Q: What does r2SCAN give for Mg$_2$CdZnSe$_4$ in P$\bar{4}$m2, no. 115?
A: The formation energy from the elements is -1.12 eV per atom.

Q: What does r2SCAN give for BaSr$_2$MgO in P4/mmm, no. 123?
A: The formation energy from the elements is -1.14 eV per atom.

Task: estimate the PET-OMAD-S (machine-learned potential) result for Mg$_2$RuH$_6$ in Fm$\bar{3}$m, no. 225.
Answer: formation energy from the elements -0.40 eV per atom

Task: estimate the r2SCAN result for rhombohedral La$_2$MnNiO$_6$.
Answer: formation energy from the elements -2.84 eV per atom

Q: What does PBEsol give for CdHg4Se4Te in Imm2?
A: The formation energy from the elements is -0.25 eV per atom.

Q: What does optB88-vdW give for HgZn3Te4 in Pmm2 (remark: doubtful: it includes the strain energy of another functional's geometry)?
A: The formation energy from the elements is -0.34 eV per atom.

Task: estimate the HSE06 result for La$_3$Pb$_2$Ga in P$\bar{3}$m1, no. 164.
Answer: formation energy from the elements -0.62 eV per atom

Q: What does HSE06 give for TaRhNi$_2$ in P4/mmm, no. 123 (remark: doubtful: it includes the strain energy of another functional's geometry)?
A: The formation energy from the elements is -0.48 eV per atom.

Task: estimate the LDA result for BaLaCu2Ge2 in P-3m1.
Answer: formation energy from the elements -0.52 eV per atom

Q: What does r2SCAN+SOC give for LaIrGaN in P4/nmm, no. 129?
A: The formation energy from the elements is -0.97 eV per atom.

Task: estimate the PBEsol result for NiPt$_2$B$_3$ in C2/m, no. 12.
Answer: formation energy from the elements -0.18 eV per atom

Q: What does HSE06 give for LuCd2 in P6/mmm (remark: doubtful: it includes the strain energy of another functional's geometry)?
A: The formation energy from the elements is -0.29 eV per atom.

Q: What does PBEsol give for KIn$_4$I$_5$ in I4/m, no. 87?
A: The formation energy from the elements is -0.76 eV per atom.

Task: estimate the r2SCAN result for Mg$_2$CdO$_3$ in Immm, no. 71.
Answer: formation energy from the elements -2.32 eV per atom

Q: What does optB88-vdW give for ordered RuAl$_{1.75}$In$_{1.25}$ in Cm, no. 8 (remark: doubtful: it includes the strain energy of another functional's geometry)?
A: The formation energy from the elements is -0.30 eV per atom.

Task: estimate the r2SCAN result for La4N2S2Se in C2/m.
Answer: formation energy from the elements -2.17 eV per atom

Q: What does r2SCAN give for Ba2ZnO3 in Immm?
A: The formation energy from the elements is -2.16 eV per atom.

Q: What does PBEsol give for Y2NbVO8 in I-4m2?
A: The formation energy from the elements is -3.15 eV per atom.

Task: estimate the AM05 result for D022 VPt$_3$.
Answer: formation energy from the elements -0.47 eV per atom
Measurements on it find a formation enthalpy of -110 kJ/mol (direct synthesis calorimetry at 1473 K).

Q: What does optB88-vdW give for InAuNiSn in P3m1, no. 156?
A: The formation energy from the elements is -0.20 eV per atom.

Task: estimate the optB86b-vdW result for BaInGe in C2/m, no. 12 (remark: doubtful: it includes the strain energy of another functional's geometry).
Answer: formation energy from the elements -0.58 eV per atom

Q: What does LDA give for HfRhPdCu in Pmmm, no. 47 (remark: doubtful: it includes the strain energy of another functional's geometry)?
A: The formation energy from the elements is -0.71 eV per atom.

Q: What does SOGGA give for Ti$_2$BTe in R$\bar{3}$m, no. 166?
A: The formation energy from the elements is -0.61 eV per atom.

Task: estimate the BEEF-vdW result for Zr$_3$Ni$_2$Ga in P4/mmm, no. 123.
Answer: formation energy from the elements -0.42 eV per atom